Computed values

Crystal; Space group; Case; Theory; Remark; Result; observed
Co2TiO4; Imma; -; HISS; not the ground state; "calculated widest gap near the Fermi level 3.109 eV; calculated gap between filled and empty levels 3.109 eV; largest spin moment on one atom 2.696 μB"; Co2TiO4 (alloy, Fd-3m): ordered moment = 2.11 μB (for Co, 1.6 K, neutron powder diffraction)
Sn₂TiTe₃Se₃; P1, No. 1; -; rev-vdW-DF2; -; "density of states within about 0.4 eV of the Fermi level 0.608 states/eV per atom; energy of mixing from Sn2TiSe6 and Sn2TiTe6 in the P-31m structure -2.263 meV/atom"; -
Nb₆AlGa; Pm3̄, No. 200; Nb_Ga×, 32-atom supercell, referenced to the pure elements; r²SCAN; -; formation energy 0.4 eV; -
hexagonal ZrO; -; Mg_Zr (6-fold site), substituted fraction x = 1/18; r²SCAN; -; substitution energy 1.5 eV; -
Cd₄Hg₂SeSTe₄; C222, No. 21; -; GGA-PBEsol; -; formation energy -0.3 eV per atom; -
Ba2CuO3; Immm; N substituting for O (next to 1 Cu), 6.67% N; r²SCAN+SOC; doubtful: the average over energy may be far from the value at the Fermi level itself, and can even change the other way; density of states within about 0.4 eV of the Fermi level 0.211 states/eV per atom; -
Y2Al; Pnma; -; r²SCAN; -; volume 27 Å³ per atom; -
Sc₃Zr₂N₄; R3̄m, No. 166; (101̄1) surface, d_slab = 8.3 Å; HSE; doubtful: it includes the strain energy of another functional's geometry; surface energy 2.7 J/m²; -
PbGe2F6; C2/m; (010) surface, 13.9 Å film; OFR2; doubtful: it includes the strain energy of another functional's geometry; surface energy 0.1 J/m²; -
ZrAu₂; I4/mmm, No. 139; (100) surface, d_slab = 7.1 Å; r²SCAN; -; surface energy 1.9 J/m²; -
Hf₂PtS₆; P3̄m1, No. 164; V_Pt×, 36-atom simulation cell; DSH; -; "calculated widest gap near the Fermi level 1.296 eV; calculated gap between filled and empty levels 1.296 eV"; -
D019 Ti3In; P63/mmc; Y substituting for In, 1 in 6; GGA-PBEsol; -; substitution energy 2.1 eV; -
Cs₂PdH₂; Pnnm, No. 58; -; GGA-PBEsol; -; calculated band gap 1.8 eV; -
BaCu₂Al₃; Cmcm, No. 63; Zn_Cu, substituted fraction x = 1/8; r²SCAN+rVV10; -; density of states within about 0.4 eV of the Fermi level 0.247 states/eV per atom; -
gamma-FeSi₂; -; (110) surface, d_slab = 9.4 Å; TM; -; density of states within about 0.2 eV of the Fermi level 0.690 states/eV per atom; -
Cu₄P₄As₇N; P1, No. 1; -; PET-MAD-S 1.6 (machine-learned potential); -; formation energy 0.1 eV per atom; -